Calculated properties

| Compound | Symmetry | Case | Theory | Volume [Å³ per atom] | experiment |
|---|---|---|---|---|---|
| 4H-Si | - | - | GFN1-xTB (tight binding) | 22.0 | Si (Fd-3m): volume 20.02 Å³/atom (diffraction) |
| CdZn3Se2Te2 | Pm | - | Stillinger-Weber (force field) | 26.8 | - |
| zinc-blende CuCl | F-43m | - | PET-OMAD-S+D3(BJ) (machine-learned potential) | 17.9 | volume 19.90 Å³/atom (diffraction) |
| tetragonal HfSn3S8 | P-4m2, no. 115 | at 1.5 GPa | PBE+D3(BJ) | 21.5 | - |